DFT results

ordered Sn2.5Ge0.5C2 (Imm2, no. 44) by DFT (LDA) => volumetric mass density 6.844 g cm⁻³, avg. NN distance rNN 2.166 Å, lattice parameter along the a axis 3.608 Å, b lattice parameter 18.22 Å, c-axis lattice parameter 5.271 Å, mean distance between the carbon site and the 4 closest atoms 2.175 Å
TaWCN (P-6, no. 174) by DFT-r2SCAN => volumetric mass density 14.29 g cm⁻³, avg. NN distance rNN 2.072 Å, lattice parameter along the a axis 5.227 Å, c-axis lattice parameter 5.757 Å, mean distance between the W site and its first-shell neighbors 2.116 Å
TaMo3S7Te (Cm, no. 8), biaxial ε∥ = -1%, (100) plane by r²SCAN+D3(BJ) (remark: doubtful) => electronic DOS in a window of about ±0.4 eV centered on the Fermi energy 0.245 states/eV per atom
Au2SiP2 (Cmcm, no. 63), pressurized to 4.5 GPa by DFT-r2SCAN => lattice parameter along the a axis 3.090 Å, b lattice parameter 11.09 Å, c-axis lattice parameter 11.00 Å, volumetric mass density 8.524 g cm⁻³, avg. NN distance rNN 2.269 Å, shortest P nearest-neighbour distance 2.124 Å
PtTaRu2 (Fm-3m), on the lattice of TiTaRu2 by SCAN => electronic DOS in a window of about ±0.2 eV centered on the Fermi energy 1.175 states/eV per atom, mean Fermi speed 3.063 10⁵ m/s
VRuSi (P-62m, no. 189) by PET-OMat-S (machine-learned potential) => elastic stiffness c44 89.49 GPa, Poisson's ratio (Voigt–Reuss–Hill average) 0.325, longitudinal wave velocity of the polycrystalline aggregate 6.563 km/s, transverse acoustic velocity vT in polycrystalline form 3.341 km/s, θD from the mean sound velocity 466.1 K
NaCl-type SnS, (001) biaxial strain, ε∥ = +2%, ε⊥ = 0 by DFT-PBEsol (remark: without LO-TO splitting) => highest-frequency Γ mode without LO–TO splitting 54 cm-1
Hf3TiNb2N6 (P-3m1) by DFT-PBEsol => formation energy from the elements -1.66 eV/atom
Co5Ag6Ir (P3m1) by DFT-PBE => volumetric mass density 10.64 g cm⁻³, avg. NN distance rNN 2.624 Å, lattice parameter along the a axis 2.738 Å, c-axis lattice parameter 27.26 Å, mean distance between the iridium site and the 12 closest atoms 2.825 Å
ordered Hf0.5Ti0.5MoC2 (C2/m, no. 12), ε = -3% along [010], all other strain components zero by PET-MAD-S 1.6 (machine-learned potential) => ΔE vs. the undeformed cell 15.20 meV/atom, uniaxial stress (tension positive) -15.42 GPa
HfAsI (P3m1, no. 156) by DFT (LDA) => hole effective mass (harmonic mean over directions) 0.907 m_0
ordered LiTa0.5Nb0.5O3 (C2/m, no. 12) by DFT (LDA) (remark: doubtful: it includes the strain energy of another functional's geometry) => formation energy from the elements -2.96 eV/atom
2H-SnS2 (P-3m1, no. 164) by PBE+D3(BJ) => calculated electronic band gap 1.23 eV; vs measured: band gap = 2.28 eV (single crystal, XPS and inverse photoemission)
IrPtCo2Cu2 (P3m1, no. 156), ε = +1.5% along [0001], all other strain components zero by SevenNet-l3i5 (machine-learned potential) => ΔE vs. the undeformed cell 2.908 meV/atom, uniaxial stress (tension positive) 4.733 GPa
Ba2ZrTiO6 (P4/mmm), +1% biaxial strain in the (100) plane, other dimensions held by rigid-ion Morse (force field) (remark: without LO-TO splitting) => highest-frequency Γ mode without LO–TO splitting 872 cm-1
Li2MnN2O8 (P4bm, no. 100) by PBE+U => formation energy from the elements -1.01 eV/atom
TiVSi2 (R-3m) by PET-MAD-S 1.6 (machine-learned potential) => Voigt–Reuss–Hill shear modulus 59.65 GPa, polycrystalline Young's modulus (Hill) 154.7 GPa, elastic stiffness c11 202.9 GPa, elastic stiffness c12 68.26 GPa, elastic stiffness c13 106.0 GPa, elastic stiffness c33 173.4 GPa
Fe3CoNi3 (Cm, no. 8) by DFT-PBEsol => electronic DOS in a window of about ±0.2 eV centered on the Fermi energy 0.997 states/eV per atom, spin polarisation of the electronic states near the Fermi level -58.10 %, max. atomic spin moment ms 2.527 μ_B
YScPt2Ga10 (Pmmm, no. 47) by PET-OMat-S (machine-learned potential) => Voigt–Reuss–Hill shear modulus 35.36 GPa, polycrystalline Young's modulus (Hill) 92.82 GPa, Poisson's ratio (Voigt–Reuss–Hill average) 0.312, longitudinal wave velocity of the polycrystalline aggregate 4.064 km/s, transverse acoustic velocity vT in polycrystalline form 2.123 km/s, θD from the mean sound velocity 267.6 K
tetragonal perovskite BaTiO3, biaxial ε∥ = -1%, (110) plane by DFT-PBEsol => ΔE vs. the undeformed cell 2.625 meV/atom, average in-plane normal stress (+ tensile, − compressive) -3.002 GPa
TlInP2 (R3m, no. 160), biaxial ε∥ = +2%, (11-20) plane by DFT (LDA) => average volume per atom 26.7 Å³/atom
CSn2SiO8 (P3m1, no. 156) by DFT-PBEsol => electron effective mass m* 0.43 m_0
In2AlSb3 (P-3m1, no. 164) by PET-OMat-S (machine-learned potential) => formation energy from the elements 0.05 eV/atom
Chevrel phase Mo6CaS8, -1.6% strain applied along the [0001] axis by PET-OMat-S (machine-learned potential) => average volume per atom 18.7 Å³/atom
WMo2N3 (Cm, no. 8) by DFT-PBE => average volume per atom 10.1 Å³/atom
AgInOS (P3m1, no. 156) by PBE+D3(BJ) => calculated electronic band gap 0.00 eV
TiW (Cmmm, no. 65), biaxial ε∥ = -2%, (001) plane by EAM (force field) => average volume per atom 16.3 Å³/atom
ordered Sc0.75In0.25N (R-3m, no. 166), -4.5% strain applied along the [0001] axis by DFT-PBEsol => average lateral strain 1.014 %
Ba2Hf2N3F3 (P-4m2, no. 115) by GW (G₀W₀@PBE) => calculated Eg (direct) 3.431 eV
cubic perovskite YAlO3, pressurized to 2 GPa by HSE06@PBE => calculated electronic band gap 4.72 eV
CuInCl4 (P2/m, no. 10), pressurized to 4 GPa by PET-OMAD-S+D3(BJ) (machine-learned potential) => average volume per atom 19.0 Å³/atom
WNbAl6 (P4/mmm) by DFT-PBE => electronic DOS in a window of about ±0.2 eV centered on the Fermi energy 0.401 states/eV per atom